First-principles data

Calculations on Bi2AgLiI8 (C2/m) with DFT-r2SCAN yield a crystal density of 5.395 g cm⁻³, an avg. NN distance r_NN of 3.050 Å, an a-axis length of 15.09 Å, a unit-cell edge length b of 8.840 Å, a c lattice constant of 8.648 Å and a β (conventional cell) of 124.3 degrees.
Calculations on Cu3TaSe4 (copper tantalum selenide) (P-43m) with DFT-PBEsol yield a crystal density of 6.493 g cm⁻³, an avg. NN distance r_NN of 2.434 Å, an a-axis length of 5.602 Å and an average distance from Se to its 4 nearest neighbors of 2.435 Å. When Cu3TaSe4 (P-43m) is measured, a = 5.654 Å (powder).
With DFT-PBE, we obtain for Si2CSn (Pmn21) a crystal density of 4.267 g cm⁻³, an avg. NN distance r_NN of 2.086 Å, an a-axis length of 3.723 Å, a unit-cell edge length b of 7.408 Å, a c lattice constant of 5.275 Å and an average distance from Sn to its 3 nearest neighbors of 2.246 Å.
Calculations on TiZrHfPb3O9 (P3m1) with DFT-PBEsol yield a crystal density of 8.834 g cm⁻³, an avg. NN distance r_NN of 2.076 Å, an a-axis length of 5.741 Å, a c lattice constant of 7.133 Å, an average distance from Zr to its 6 nearest neighbors of 2.091 Å and an average distance from Hf to its 6 nearest neighbors of 2.078 Å.
With DFT-PBEsol, we obtain for GaAlIn2Sb4 (Pm) a crystal density of 5.329 g cm⁻³, an avg. NN distance r_NN of 2.695 Å, an a-axis length of 7.340 Å, a unit-cell edge length b of 4.459 Å, a c lattice constant of 7.745 Å and a β (conventional cell) of 90.06 degrees.
With DFT-PBEsol, we obtain for SnHg3 (C2/m) a crystal density of 12.36 g cm⁻³, an avg. NN distance r_NN of 3.036 Å, an a-axis length of 5.688 Å, a unit-cell edge length b of 3.459 Å, a c lattice constant of 9.974 Å and a β (conventional cell) of 99.29 degrees.
With DFT-PBEsol, we obtain for ZrHfGe2O8 (P2) a crystal density of 6.151 g cm⁻³, an avg. NN distance r_NN of 1.914 Å, an a-axis length of 5.423 Å, a unit-cell edge length b of 5.447 Å, a c lattice constant of 5.637 Å and a β (conventional cell) of 118.3 degrees.
With DFT-PBE, we obtain for SnRbCsCl6 (F-43m) a crystal density of 3.099 g cm⁻³, an avg. NN distance r_NN of 2.754 Å, an a-axis length of 10.56 Å and a mean nearest-neighbour distance of Cl of 2.473 Å.
With DFT-PBE, we obtain for ordered K2Se0.5S0.5 (P4/mmm) a crystal density of 2.015 g cm⁻³, an avg. NN distance r_NN of 3.276 Å, an average distance from Se to its 8 nearest neighbors of 3.325 Å and an average distance from S to its 8 nearest neighbors of 3.266 Å.
With DFT-PBE, we obtain for Hf2SrBaO6 (Imm2) a crystal density of 7.752 g cm⁻³, an avg. NN distance r_NN of 2.213 Å, an a-axis length of 5.907 Å, a unit-cell edge length b of 8.316 Å, a c lattice constant of 5.913 Å and an average distance from Hf to its 6 nearest neighbors of 2.104 Å.
With DFT-PBEsol, we obtain for RuScBiTiO6 (R3) a crystal density of 6.905 g cm⁻³, an avg. NN distance r_NN of 1.996 Å, an a-axis length of 5.230 Å, a c lattice constant of 15.19 Å, an average distance from Sc to its 6 nearest neighbors of 2.102 Å and an average distance from Ru to its 6 nearest neighbors of 2.125 Å.
Calculations on PbSn2Si3Ge6 (Cm) with DFT-PBEsol yield a crystal density of 5.316 g cm⁻³, an avg. NN distance r_NN of 2.487 Å, an a-axis length of 13.69 Å, a unit-cell edge length b of 4.130 Å, a c lattice constant of 11.77 Å and a β (conventional cell) of 115.2 degrees.